First-principles data

RbNa₂Bi (Fm-3m, cubic) / HSE06 hybrid DFT / computed band gap: 0.43 eV
BiSeBr (Pnma) / HSE06 hybrid DFT / computed band gap: 2.14 eV [experiment: optical gap = 1.54 eV (light polarised E perpendicular to c)]
thallous iodide (P6₃/mmc, hexagonal) / r2SCAN+rVV10 / density: 5.24 g/cm³ / energy above competing phases: 134 meV/atom / cohesive energy: 2.49 eV/atom [experiment: TlI (Cmcm): cohesive energy = 425 kJ/mol (heats of formation); TlI (phase not stated): density = 7.1 g/cm³ (one of two forms listed, form not named)]
tetragonal bismuthyl bromide / HSEsol / volume: 21.0 Å³/atom [experiment: volume = 20.64 Å³/atom (diffraction)]
AgSb (P6₃/mmc, hexagonal) / r2SCAN meta-GGA / formation energy: 0.13 eV/atom
CaLuMg₂Ni₈ (R3m, rhombohedral) / r2SCAN meta-GGA (remark: the magnetic order is undecided) / magnetic moment: 0.17 μB/atom
Cs2HfO3 (C2/m) / r2SCAN+rVV10 / volume: 18.6 Å³/atom
EuRhSi₃ (I4mm, tetragonal) / r2SCAN meta-GGA / density: 6.46 g/cm³ / energy above competing phases: -31 meV/atom / cohesive energy: 5.07 eV/atom / states at Fermi level: 0.44 per eV per atom
CsTmZnSe₃ (Cmcm, orthorhombic) / r2SCAN meta-GGA (remark: 4f moments left out) / magnetic moment: 0.00 μB/atom
SrLa2Zn3Sn3 (P-6m2) / r2SCAN meta-GGA / formation energy: -0.69 eV/atom
U₃ZrN₄ (Pm-3m, cubic) / r2SCAN meta-GGA / magnetic moment: 0.00 μB/atom
B2O3 (Cm), no spin / r2SCAN+rVV10 / density: 1.82 g/cm³ / cohesive energy: 6.76 eV/atom [experiment: B2O3 (amorphous, vitreous): density = 1.844 g/cm³ (298 K); B2O3 (phase not stated): cohesive energy = 6.18 eV per atom]